Simulation summary

crystal; space group; case; method; remark; result; experimental value
Sc3InN4; Pmmm; -; DFT-r2SCAN; -; calculated energy gap 1.1 eV; -
AgGaSSe; Cc, monoclinic; -; DFT-PBEsol; -; calculated direct gap Eg,dir 0.585 eV; AgGaSSe (alloy, I-42d): band gap = 2.33 eV (nanostructure, UV-vis absorption edge extrapolation)
PbZrO3; P4mm, tetragonal; -; DFT (LDA); doubtful: it includes the strain energy of another functional's geometry; formation energy from the elements -2.8 eV atom⁻¹; -
Mg2Cd2Te3Se; C2, monoclinic; -1.5% (001) biaxial strain, out-of-plane dimension fixed; DFT-PBEsol; -; "orientationally averaged effective hole mass (harmonic average) 0.285 m₀; energy difference ΔE with respect to the unstrained lattice 4.508 meV atom⁻¹; average of the two in-plane principal stresses (tension taken as positive) -1.438 GPa"; -
Sc3Ga2N5; Immm, orthorhombic; -; DFT-HSE06; -; calculated direct gap Eg,dir 2.241 eV; -
ZnN4H8Br2; C2/m; +2% biaxial strain in the (001) plane, other dimensions held; DFT-r2SCAN; -; calculated direct gap Eg,dir 5.010 eV; -
W2Mo2S5Se3; Cm, monoclinic; -; PBE+D3(BJ); -; "a-axis length 25.39 Å; cell parameter along the b axis 3.201 Å; lattice parameter c 5.536 Å; volumetric mass density 7.224 g/cm^3; average nearest-neighbor distance 2.432 Å; β (conventional cell) 102.2 deg"; -
BaSrAu10; P6/mmm, hexagonal; uniaxial strain ∥ [0001]: +1.6%; DFT-PBEsol; doubtful: the k-mesh, or the interpolation on it, may be too coarse; "a-axis length 5.602 Å; lattice parameter c 9.320 Å; average nearest-neighbor distance 2.885 Å; smallest first-neighbour distance of gold 2.801 Å; distance from gold to the furthest atom in its first coordination sphere 2.846 Å"; -
gamma-HMnO2; P2_1/c, monoclinic; -; DFT-r2SCAN; -; magnetic moment per atom 0.0 Bohr magnetons per atom; -
CaMgNH; I4_1md, tetragonal; -; PBE+D3(BJ); -; total (electronic + ionic) dielectric constant 30; -
wurtzite CdSe; P6_3mc, hexagonal; -; PET-MAD-S 1.6 (machine-learned potential); -; V/N 29 Å³ per atom; volume = 28.05 Å³/atom (diffraction)
Ge2Ga2Se5; P-3m1, trigonal; -; rev-vdW-DF2; -; "a-axis length 3.837 Å; lattice parameter c 15.68 Å; volumetric mass density 5.647 g/cm^3; average nearest-neighbor distance 2.652 Å"; -
MgAl2O4; Imma; -; DFT-PBEsol; -; bulk modulus B 202 GPa; MgAl2O4 (spinel, Fd-3m): bulk modulus = 196.9 GPa
ScInSnSiO7; P1, triclinic; -; DFT-PBEsol; -; calculated direct gap Eg,dir 2.889 eV; -
Sn7Si; P-43m, cubic; -; DFT (LDA); -; V/N 32 Å³ per atom; -
In2SeS; R3m, rhombohedral; -; DFT (LDA); -; "C13 21.63 GPa; C33 52.15 GPa; C44 16.34 GPa"; -